Calculated properties

| Crystal | Symmetry | System | expt. | Theory | Remark | Result |
|---|---|---|---|---|---|---|
| scandium(III) oxide | #148 | with the lattice vectors of In2O3 | - | r2SCAN meta-GGA | - | mean distance to the closest neighbouring atom 2.126 angstrom; average distance from the Sc site to its 6 nearest neighbors 2.182 angstrom |
| SnGeS4 | #112 | - | - | r2SCAN meta-GGA | - | computed energy band gap 1.64 eV |
| Ti2NbAl5 | Pmmm | - | - | HSE12s | without LO-TO splitting | highest Γ-point phonon frequency 364 cm⁻¹ |
| Ag2P | #225 | - | - | DFT (PBEsol) | - | mean atomic volume 17.8 Å3/atom |
| InAlO3 | #160 | (11-20) plane strained biaxially by -2.4% | - | DFT (PBEsol) | - | strain energy per atom 12.36 meV per atom; average in-plane stress (σ_xx + σ_yy)/2 (tensile > 0) -7.195 GPa |
| BaCaMo2O8 | I-4 | - | - | DFT (PBEsol) | - | G_Hill 27.23 GPa; isotropic Young's modulus in the Voigt–Reuss–Hill (VRH) scheme 72.26 GPa; max. Γ phonon freq. (computed cell) 891.3 cm⁻¹; mixing energy relative to BaMoO4 and CaMoO4 in the I41/a structure 30.79 meV per atom; Hill-averaged Poisson ratio 0.327; longitudinal sound velocity v_l (polycrystalline) 4.738 km s⁻¹ |
| Mg3TlN | #221 | - | - | OFR2 | - | mean atomic volume 16.3 Å3/atom |
| BaVNiP2 | #119 | - | - | DFT-LDA | doubtful: it includes the strain energy of another functional's geometry | ΔH_f -0.94 eV atom⁻¹ |
| Al4N3P | #156 | - | - | rev-vdW-DF2 | - | mean atomic volume 12.6 Å3/atom |
| Sc3In2YN6 | #10 | - | - | r2SCAN meta-GGA | - | Debye temperature Θ_D from the average sound velocity 645.3 K |
| Pb4Mg2S3Se3 | C2/m | - | - | rVV10 | doubtful: it includes the strain energy of another functional's geometry | ΔH_f -0.84 eV atom⁻¹ |
| tricobalt nitride | #187 | - | - | DFT-LDA | - | magnetization M 0.87 μB per atom |
| CoAu2In2 | #156 | - | - | DFT (PBEsol) | - | computed energy band gap 0.00 eV |
| In3NAs2 | #156 | +3% uniaxial deformation along [0001], cell otherwise fixed | - | DFT (PBEsol) | - | computed energy band gap 0.00 eV |
| BeZnS2 | P-4m2 | - | - | PET-OMat-S (machine-learned potential) | - | ΔH_f -0.92 eV atom⁻¹ |
| indium gallium zinc oxide | #160 | pressurized to 10 GPa | InGaZnO4 (R-3m) at ambient pressure: band gap = 3.27 eV (powder, optical gap) | DFT (PBEsol) | - | computed energy band gap 1.37 eV |